Simulation summary

formula; symmetry; system; theory; calculated band gap [eV]; experiment
CuK2Br; Cmcm; -; HSE06; 0.00; -
ScGaAlN3; Imm2; -; LMBJ; 2.75; -
germania; I4/m; -; GW (G0W0@r2SCAN); 5.65; GeO2 (rutile, P42/mnm): band gap 4.68 eV (10 K, optical absorption)
AuPdSrSi2; I-4m2; -; vdW-DF2; 0.00; -
FrAsN2; Fd-3m; -; M08-SO; 3.98; -
AuCaSrSb; F-43m; -0.75% [100] uniaxial strain; r2SCAN+rVV10; 0.63; -
PbSn3Cs4Sb4; P3m1; (10-10)-plane biaxial strain: -0.8%; HSE06; 0.48; -
ZnCu2SiS2Te2; Fmm2; -; HSE06; 1.01; -
MoWS4; P-6m2; -3% [11-20] uniaxial strain; HSE06+D3(BJ); 1.52; unstrained MoWS4 (alloy, P63/mmc): band gap 1.4 eV (photoluminescence at ambient conditions)
YKS2; P-3m1; -; r2SCAN+D3(BJ); 2.83; YKS2 (R-3m): band gap 4.01 eV (doped, band edge in photoluminescence excitation)
Pt3YB2; P6/mmm; -; r²SCAN; 0.00; -
SnKH; Ama2; -; MN15-L; 0.34; -
PdMo2Hf3; P4/mmm; -; PBEsol; 0.00; -
NiCoRu2Y8; P422; -; HSE06; 0.00; -
LiCuS; P63/mmc; -; r2SCANh; 2.12; LiCuS (phase not stated): optical gap 2.5 eV (assuming forbidden direct transition, sputtered film, optical transmission and reflection)
AlInPSb; Pmm2; at 2 gigapascals; HSE06; 0.95; -
RuCaSrBaO6; I-4; -; r²SCAN; 0.00; -
rammelsbergite (nickel diarsenide); Pnnm; -; HSE06; 0.00; band gap 0.05 eV (β, rammelsbergite, marcasite type, ceramic, approximate thermal gap from 400-500 K data, sintered sample, resistivity versus temperature)
PtSnS2Se2; P-3m1; -; HSEsol; 0.75; -
2H-germanium; -; 2H diamond input geometry; HSE06; 0.50; -
MnSr2O2Cl2; I4/mmm; -; HSE06; 1.38; -
Ba2SrH3O3Br3; R3; -1% uniaxial strain along [11-20]; DD-r2SCANH; 7.15; -
scandium(III) selenide; Immm; +1% [010] uniaxial strain; HSE06; 1.51; unstrained Sc2Se3 (Fddd): band gap 2.13 eV
CdZn3Te4; R3m; +4.5% uniaxial strain along [11-20], other dimensions held; HSE06; 1.69; -